Ba2TaS2Se2 (I4/mmm), (100) surface, 4.8 Å film
functional: r2SCAN
computed E_g: 0.00 eV

W₂TaN₃ (P3m1, no. 156), C on the N site (site 3 of 6), 1 in 24
functional: LDA
remark: doubtful: it includes the strain energy of another functional's geometry
ΔE_sub: 2.44 eV

Ba2SrMnS4O2 (I4/mmm)
functional: PBEsol
remark: doubtful: the cell and its end members may not have kept one structure
alloy formation enthalpy from the Fm-3m parent compounds Ba₂SrMnO₆ and Ba₂SrMnS₆: 8.953 meV atom⁻¹

Li₂O (P4₂/mnm, no. 136)
functional: PBEsol
computed E_g: 3.49 eV
experiment: Li2O (Fm-3m): band gap = 8.0 eV

CoTi (Pnma, no. 62), neutral vacancy on the Ti sublattice, 32-atom cell, Co-rich
functional: MACE-MPA-0 (machine-learned potential)
E_f: 2.33 eV

ScMnRh2 (Fm-3m)
functional: HSEsol
DOS within ~0.4 eV of E_F: 0.325 states/eV per atom
spin polarization near the Fermi level: -5.80 %
largest local spin magnetic moment μ_spin: 4.284 μ_B

In₂Se₅ (P1, no. 1), S on the Se site (site 4 of 5), 1 in 20
functional: HSE06+D3(BJ)
remark: doubtful: it includes the strain energy of another functional's geometry
ΔE_sub: -0.10 eV

Ni₂MoTi₃ (P4/mmm, no. 123)
functional: PET-OMat-S (machine-learned potential)
isotropic shear modulus μ (Hill approximation): 45.04 GPa
polycrystalline Young's modulus (Hill): 123.2 GPa
C11: 223.6 GPa
C12: 155.3 GPa
C13: 99.15 GPa
C33: 241.2 GPa

Bi3AsSe3 (P21/m), Te substituting for Se (site 1 of 3), 1 in 12
functional: PET-OMAD-S (machine-learned potential)
remark: doubtful: the cells may differ in a second way, such as a distortion that only some of them made, so their differences needn't come from the stated change
ΔE_sub: 0.21 eV

D022 Pt₃V (100) (I4/mmm, no. 139), 3.8 Å film
functional: PBEsol
computed E_g: 0.00 eV

Zn₂AuLaGe (I4mm, no. 107)
functional: PBEsol
computed E_g: 0.00 eV

hcp Ni (11-20) (P6₃/mmc, no. 194), 7.3 Å film
functional: WC
magnetic moment per atom: 0.70 μB/atom

Ba3GeO (Pnma), (001) surface, 7.4 Å film
functional: r2SCAN
ionisation energy: 1.81 eV

ZnBeGe₂As₄ (I-42m, no. 121), Te on the As site, 1 in 16
functional: SevenNet-l3i5 (machine-learned potential)
ΔE_sub: 0.05 eV

CoFe₃ (I4/mmm, no. 139), neutral O interstitial, 32-atom cell
functional: HSE06
total magnetization of the cell: 83.32 μ_B
largest local spin magnetic moment μ_spin: 3.136 μ_B

CuHf₃ (110) (P4/mmm, no. 123), 8.8 Å film
functional: MS-PBEl
remark: doubtful
DOS within ~0.2 eV of E_F: 1.202 states/eV per atom